First-principles data

chromium tantalate in I4_1md by r2SCAN+U (remark: without LO-TO splitting) => top zone-centre optical mode 858 cm⁻¹
ZnMnSi2O6 in C2/c by r2SCAN (remark: without LO-TO splitting) => top zone-centre optical mode 1046 cm⁻¹
Ag2MgSiS4 in Pc by r2SCANh (remark: without LO-TO splitting) => top zone-centre optical mode 528 cm⁻¹
BaMg3GeN4 in Cm by r2SCANh (remark: without LO-TO splitting) => top zone-centre optical mode 754 cm⁻¹
rhombohedral perovskite lanthanum gallate by r2SCAN (remark: without LO-TO splitting) => top zone-centre optical mode 712 cm⁻¹
Ca5Ta4O15 in P-3c1 by r2SCANh (remark: without LO-TO splitting) => top zone-centre optical mode 945 cm⁻¹
LaAuO3 in Pbcm by r2SCAN (remark: without LO-TO splitting) => top zone-centre optical mode 664 cm⁻¹
In2AlP3 in I-4m2 by r2SCANh (remark: without LO-TO splitting) => top zone-centre optical mode 418 cm⁻¹
potassium thioantimonate in I-43m by r2SCAN+rVV10 (remark: without LO-TO splitting) => top zone-centre optical mode 357 cm⁻¹; vs experiment: K3SbS4 (Cmc21): highest zone-centre phonon = 390 cm⁻¹ (powder, Raman)
double perovskite LiLa2RuO6 by r2SCAN (remark: without LO-TO splitting) => top zone-centre optical mode 684 cm⁻¹
CaCdSi2P4 in I-4 by r2SCANh (remark: without LO-TO splitting) => top zone-centre optical mode 514 cm⁻¹
AgSbSiO5 in Pnna by r2SCAN0 (remark: without LO-TO splitting) => top zone-centre optical mode 1095 cm⁻¹